DFT results

Mg₂SnSiN₄ (Pc) | PBEsol | electron band mass: 0.26 mₑ
molybdenum trioxide-II, two-dimensional crystal, thickness of 3 layers | rev-vdW-DF2 | electron affinity χ: 6.98 eV; vs expt.: MoO3 (Pnma): electron affinity = 6.4 eV
In₂Ga₄AsSb₅ (Pm), substitutional tin on the antimony site (Sn_Sb) (site 4 of 5), 20% Sn-doped | r2SCAN | lattice parameter a: 7.542 Å | lattice constant b: 4.324 Å | c-axis lattice parameter: 10.94 Å | mean dopant–neighbour distance over the 4 closest atoms: 2.750 Å | ΔV/V (per-atom volumes): -0.584 %
CdZnSSe (P3m1), (11-20) surface, 8.2 Å film | PBE | surface energy γ: 0.27 J/m^2
BiTeCl (P63mc), neutral Te vacancy, under +1.6% of biaxial strain in the (0001) plane (on the ordered crystal's own axes), 24-atom cell | PBE+D3(BJ) | mean outward NN displacement Δr around the defect: -0.230 Å | max. displacement of host atoms: 0.400 Å
LiCu₃O₂ (R-3m), neutral interstitial oxygen (Oᵢ), 24-atom simulation cell | vdW-DF-cx | calculated widest DOS gap near the Fermi level EF: 0.585 eV | calculated electronic gap between occupied and empty levels: 0.000 eV
GaAlPAs (Pmm2), neutral arsenic-on-phosphorus antisite defect (As_P), relative to the pure elements, supercell of 32 atoms | SevenNet-l3i5 (machine-learned potential) | formation energy E_f: 0.21 eV
PtInGa (F-43m), substitutional lead on the gallium site (Pb_Ga), 1 out of 8 | PBEsol (remark: doubtful: it includes the strain energy of another functional's geometry) | energy of substitution: 0.87 eV
Pt₄NiSi₅ (P3m1), substitutional gold on the platinum site (Au_Pt) (site 2 of 4), 1 out of 12 | PET-OMAD-S (machine-learned potential) | energy of substitution: 1.12 eV
Janus PtSSe, two-dimensional crystal, thickness of 2 layers | PBE+D3(BJ) | calculated electronic band gap: 0.35 eV
(110)-oriented B2 cobalt aluminide surface (Pm-3m), film thickness 8.1 Å | SevenNet-0 (machine-learned potential) | surface energy γ: 2.03 J/m^2
In₄Se₃S (Pm) | PBEsol | density ρ: 6.055 g/cm^3 | average nearest-neighbor distance: 2.607 Å | lattice parameter a: 4.467 Å | lattice constant b: 4.083 Å | c-axis lattice parameter: 10.95 Å | lattice parameter β (conventional cell): 90.41 °
P (phosphorus) (Cmce) | r2SCAN | density of electronic states g(E) within roughly 0.4 eV on either side of the Fermi level: 0.053 states/eV per atom
BaHfSbBi (R3m), neutral barium-on-hafnium antisite defect (Ba_Hf), 28-atom simulation cell | PBEsol | density of electronic states g(E) within roughly 0.4 eV on either side of the Fermi level: 0.320 states/eV per atom
FeCoB2 (Pmn21), (100) surface, 6.0 Å film | PET-OMat-S (machine-learned potential) | surface energy γ: 2.98 J/m^2
CoNiGe2 (Pmc21), (010) surface, 6.0 Å film | LDA | density of electronic states g(E) within roughly 0.2 eV on either side of the Fermi level: 0.415 states/eV per atom
TlInTe5 (I-4) | PBEsol (remark: doubtful) | electron band mass: 0.15 mₑ
tetragonal chromium monoboride (I4₁/amd) | PBEsol | density of electronic states g(E) within roughly 0.2 eV on either side of the Fermi level: 0.521 states/eV per atom
(110)-oriented Pb₂TeS surface (P4/mmm), film thickness 9.5 Å | HSE06@PBE | electron affinity χ: 4.00 eV
GaAlO3 (R32), neutral Al-on-Ga antisite, 40-atom cell, from the pure elements | SevenNet-0 (machine-learned potential) | formation energy E_f: -2.97 eV
Ga₂AlPAs₂ (I-4m2) | PBEsol | lattice parameter a: 3.954 Å | c-axis lattice parameter: 16.78 Å
HfWO₅ (Pm) | PBEsol | electron band mass: 0.62 mₑ
CdZn₃O₄ (Pm), substitutional silver on the zinc site (Ag_Zn) (site 2 of 3), ε_biaxial = -1.5%, strain plane (001) in the ordered-cell basis, doping level 1/12 | AM05 | calculated electronic gap between occupied and empty levels: 0.000 eV
(101)-oriented Ni₂TlS₂ surface (I4/mmm), film thickness 3.6 Å | PBEsol | calculated electronic band gap: 0.00 eV; vs expt.: bulk Ni2TlS2 (ThCr2Si2-type tetragonal, I4/mmm): band gap = 0 eV (metallic, no gap)
rock-salt GeTe (Fm-3m), (100) surface, 6.0 Å film | PBE | E_vac − E_VBM: 3.85 eV
(110)-oriented Ti₂ZnSi surface (Pmmm), film thickness 6.7 Å | PET-MAD-S 1.6 (machine-learned potential) | surface energy γ: 1.86 J/m^2
(11-20)-oriented GaAlNAs surface (P3m1), film thickness 7.0 Å | PBEsol | E_vac − E_VBM: 4.90 eV
Hf₂TiN₃ (P-3m1), neutral hafnium-on-titanium antisite defect (Hf_Ti), 24-atom simulation cell | PBEsol | mean outward NN displacement Δr around the defect: 0.030 Å | max. displacement of host atoms: 0.032 Å
W₆C₅ (C2/m) | PBEsol | shortest nearest-neighbor distance: 2.119 Å
B2 rhodium aluminide (Pm-3m), substitutional iridium on the rhodium site (Ir_Rh), 1 out of 16 | PBE | lattice parameter a: 3.002 Å | mean dopant–neighbour distance over the 8 closest atoms: 2.603 Å | ΔV/V (per-atom volumes): 0.101 %
(100)-oriented BaTeS₂ surface (P-42₁m), film thickness 14.4 Å | PBEsol | electron affinity χ: 4.12 eV
CuSbS2 (Pnma) | PBEsol | mean atomic volume: 20.0 Å3/atom; vs expt.: volume = 20.70 Å³/atom (diffraction)